Simulation summary

MACE-MPA-0 (machine-learned potential) predicts that pyrite-type OsSe₂ has a V/N of 17.9 Å3/atom. Experiment gives it a volume of 17.52 Å³/atom (diffraction).
PBEsol gives AsFV in Cmmm, #65 (remark: not the ground state) a V/N of 15.0 Å3/atom.
PBE gives intermetallic NiPd in Pm-3m, #221 a net spin moment of 0.54 μB/atom.
rigid-ion Morse (force field) gives BaCaTi2O6 in P4/mmm (+4.5% biaxial strain in the (110) plane, other dimensions held) an E(ε) − E(0) of 54.74 meV per atom and an average in-plane stress (tensile positive) of 14.40 GPa.
PBE predicts that AsGaInSb in R3m, #160 has a V/N of 29.8 Å3/atom.
PBE predicts that palladium platinum cobalt oxide (Pd₂PtCo₃O₆) in C2/m, #12 (at p = 10 GPa) has a cell parameter a of 11.93 Å, a b of 2.806 Å, a lattice parameter c of 8.772 Å, a volumetric mass density of 9.347 g/cm3, a mean distance to the closest neighbouring atom of 1.912 Å and a minimum first-shell coordination distance d_min of Pt of 1.982 Å.
PBEsol predicts that Ge₂Pt₅Si₃ in P4/mmm, #123 has a volumetric mass density of 13.38 g/cm3, a mean distance to the closest neighbouring atom of 2.600 Å, a cell parameter a of 3.027 Å, a lattice parameter c of 16.31 Å and an avg. 1NN shell distance (Pt site) of 2.822 Å.
PBE gives intermetallic InY₆Li in P-6m2, #187 (fixed CaY₆Li cell) a B0 of 28 GPa.
PET-OMAD-S (machine-learned potential) predicts that hafnium titanium sulfide (HfTiS₄) in Cmmm, #65 (+4.5% equibiaxial strain in (001), other strain components zero) has an E(ε) − E(0) of 44.88 meV per atom and an average in-plane stress (tensile positive) of 6.814 GPa.
r2SCAN predicts that magnesium zinc oxide (Mg₆ZnO₇) in R-3m, #166 ([11-20] axis strained uniaxially by +1%) has a lattice parameter c of 50.99 Å, a volumetric mass density of 4.073 g/cm3, a mean distance to the closest neighbouring atom of 2.097 Å, a minimum first-shell coordination distance d_min of Zn of 2.119 Å, a maximum distance from Zn to its first-shell neighbors of 2.143 Å and a mean strain normal to the load axis of -0.192 %.
r2SCAN gives C₂MoSi in P6₃mc, #186 (at p = 6 GPa) a density of states at the Fermi level of 0.300 states/eV per atom.
PET-OMat-S (machine-learned potential) gives AuSn3 in P4/mmm (remark: without LO-TO splitting) a top zone-centre optical mode of 129 1/cm.
PBEsol predicts that WMoSi2C4 in P3m1 (P3m1 order with 40% unlike pairs) has a mean density of states in a window of roughly ±0.4 eV centred on EF of 0.419 states/eV per atom and an energy measured from that of the P3m1 ordering with an unlike-pair fraction of 20% of 100.3 meV per atom.
MEAM (force field) predicts that intermetallic PdCu₅ in C2/m, #12 has a V/N of 12.1 Å3/atom.
PET-OMat-S (machine-learned potential) predicts that zirconium tantalum niobium nitride (ZrTaNbN₃) in Amm2, #38 ([100] axis strained uniaxially by +1.5%) has a V/N of 11.3 Å3/atom.
PET-OMat-S (machine-learned potential) predicts that hafnium tantalum titanium silicide (HfTa₂TiSi₄) in Pmmm, #47 has a minimum optical phonon frequency ω_min at the Γ point (imaginary modes negative) of -37.82 1/cm.
LDA predicts that TlIn3SbBi3 in Amm2 (+3% biaxial strain in the (001) plane) has a mean density of states in a window of roughly ±0.2 eV centred on EF of 0.436 states/eV per atom.
PBEsol predicts that GeO₆Si₂ in C222, #21 has a maximum distance from Si to its first-shell neighbors of 1.620 Å.
HSE06@PBE gives GeO₇SiY₂ in C2/m, #12 (uniaxial strain ∥ [100]: -3%, transverse dimensions constant) a calculated energy gap of 6.38 eV.
PBE gives cadmium manganese zinc telluride (CdMn₂ZnTe₄) in R3m, #160 ([11-20] axis strained uniaxially by -0.8%) a maximum local spin moment of 4.295 μB, an E(ε) − E(0) of 0.255 meV per atom and a uniaxial stress (tension positive) of -0.311 GPa.
LDA predicts that calcium aluminum germanide (CaAl₂Ge₂) in P-3m1, #164 ([0001] axis strained uniaxially by +1.6%) has a mean density of states in a window of roughly ±0.2 eV centred on EF of 0.107 states/eV per atom, an E(ε) − E(0) of 1.596 meV per atom and a uniaxial stress (tension positive) of 1.491 GPa.
PBEsol predicts that ZrO2 in Pca21 (+1.2% uniaxial strain along [001]) has an E(ε) − E(0) of 1.467 meV per atom and a uniaxial stress (tension positive) of 3.741 GPa.
HSE06@PBE predicts that InN₃SiZn in Cc, #9 (+1.2% (001) biaxial strain) has a calculated direct band gap of 3.145 eV.
HSE06 predicts that PbGeC2 in P3m1 has a calculated energy gap of 0.94 eV.